## c-boron nitride
AM05 results
computed lowest direct bandgap: 8.716 eV
measured: BN (hexagonal layered, P63/mmc): smallest direct gap = 6.36 eV (film, 300 K, photocurrent excitation spectroscopy)

## Ti<sub>3</sub>GeO<sub>8</sub> (space group P3m1, trigonal)
PBE+U results
computed lowest direct bandgap: 4.062 eV

## arsenic(III) iodide (space group P-31m, trigonal)
HSE06 results
computed lowest direct bandgap: 2.598 eV

## yttrium gallium aluminum phosphide YGa<sub>2</sub>AlP<sub>4</sub> (space group Pm, monoclinic)
WC results
computed lowest direct bandgap: 1.173 eV

## HfCl4 (space group P2/c), +6.75% shear strain between [010] and [001]
PBE+D3(BJ) results
computed lowest direct bandgap: 3.886 eV

## HfO2 (space group Pca21), +1.5% biaxial strain in the (001) plane
LDA results
computed lowest direct bandgap: 4.498 eV
measured: unstrained HfO2 (monoclinic, P21/c): smallest direct gap = 5.61 eV (powder, 300 K, diffuse reflectance)

## KPS<sub>3</sub> (space group C2/m, monoclinic)
HSE06 results
computed lowest direct bandgap: 2.935 eV

## B<sub>4</sub>N<sub>3</sub>As (space group Pmm2, orthorhombic), in the unit cell of B<sub>4</sub>N<sub>3</sub>P
HSE06 results
remark: doubtful: the step to a band edge, which was taken from another method's bands, may not hold here
computed lowest direct bandgap: 1.170 eV

## mercuric sulfate (space group F-43m, cubic), at a pressure of 6 GPa
GGA-PBEsol results
computed lowest direct bandgap: 2.510 eV

## ordered WS<sub>1.5</sub>Se<sub>0.5</sub> (space group Cm, monoclinic), +1% biaxial strain parallel to (100)
r²SCAN results
computed lowest direct bandgap: 1.704 eV

## GaAl<sub>3</sub>P<sub>2</sub>As<sub>2</sub> (space group P3m1, trigonal)
GW (G₀W₀@PBEsol) results
computed lowest direct bandgap: 2.131 eV

## cadmium zinc sulfide Cd<sub>2</sub>ZnS<sub>3</sub> (space group Imm2, orthorhombic)
r²SCAN+rVV10 results
computed lowest direct bandgap: 1.749 eV

## Pb2HfTiO6 (space group Pmm2)
MS2 results
computed lowest direct bandgap: 2.618 eV

## W<sub>2</sub>Mo<sub>2</sub>SSe<sub>7</sub> (space group Cm, monoclinic), -1.5% biaxial strain parallel to (100)
PBE+D3(BJ) results
computed lowest direct bandgap: 1.137 eV

## Al<sub>4</sub>Te<sub>2</sub>SeS (space group Pm, monoclinic), +1% biaxial strain parallel to (100)
HSE06@PBE results
computed lowest direct bandgap: 2.103 eV

## H<sub>2</sub>CdGeO<sub>4</sub> (space group Pm, monoclinic), -3% biaxial strain parallel to (001)
GW (G₀W₀@PBE) results
computed lowest direct bandgap: 3.336 eV

## GaAl2P3 (space group P3m1), -1.5% biaxial strain in the (11-20) plane
LDA results
computed lowest direct bandgap: 1.848 eV

## SnSiO<sub>3</sub> (space group Cm, monoclinic)
LAK results
remark: doubtful: the gap is so narrow that the bands may be crossed or inverted
computed lowest direct bandgap: 0.449 eV

## aluminum nitride, atomically thin sheet, +1.6% equibiaxial in-plane strain
HSE06 results
computed lowest direct bandgap: 4.712 eV

## CdBe<sub>3</sub>SSe<sub>3</sub> (space group R3m, rhombohedral)
GGA-PBEsol results
computed lowest direct bandgap: 2.522 eV

## WMoS4 (space group P-6m2), -2% biaxial strain in the (0001) plane
optB88-vdW results
computed lowest direct bandgap: 1.814 eV
measured: unstrained Mo0.5W0.5S2 (alloy, 2H, P63/mmc): smallest direct gap = 1.94 eV (80 K, reflectance spectroscopy)

## ordered MgS<sub>0.5</sub>Se<sub>0.5</sub> (space group P-4m2, tetragonal), -0.5% strain applied along the [110] axis
PBE0@PBE results
computed lowest direct bandgap: 4.483 eV

## silver copper oxide AgCuO (space group Cmcm, orthorhombic), +3% biaxial strain parallel to (100)
GW (G₀W₀@PBE) results
computed lowest direct bandgap: 1.775 eV

## ordered In<sub>0.5</sub>Ga<sub>0.5</sub>Se (space group R3m, rhombohedral)
HSE06@PBE results
remark: doubtful: the step to a band edge, which was taken from another method's bands, may not hold here
computed lowest direct bandgap: 0.750 eV

## potassium fluoride (space group Fm-3m, cubic), +1.2% biaxial strain parallel to (111)
PBE0 results
computed lowest direct bandgap: 8.665 eV
measured: unstrained KF (Fm-3m): band gap = 10.9 eV

## Li2SbNbO6 (space group P4/m)
HSE06@PBE results
computed lowest direct bandgap: 4.327 eV

## WMoO6, sheet, +0.8% biaxial strain in its plane
HSE06@PBE results
computed lowest direct bandgap: 3.997 eV

## BaSrHfZrO<sub>6</sub> (space group F-43m, cubic)
HSE06@PBE results
computed lowest direct bandgap: 5.290 eV

## trigonal Te (space group P3121), +1.5% biaxial strain in the (10-10) plane, other dimensions held
GW (G₀W₀@PBE) results
computed lowest direct bandgap: 0.428 eV
measured: unstrained Te (P3121): band gap = 0.33 eV

## magnesium zinc tin oxide MgZnSn<sub>2</sub>O<sub>6</sub> (space group R3, rhombohedral), -2% biaxial strain parallel to (0001)
PBE+D3 results
computed lowest direct bandgap: 1.940 eV

## HgMgSeTe (space group R3m, rhombohedral)
PBE0@PBE results
computed lowest direct bandgap: 1.669 eV

## rhombohedral BiAlO<sub>3</sub> (space group R3c, rhombohedral), at 2.5 GPa, initial structure P1
PBE0@PBE results
computed lowest direct bandgap: 5.011 eV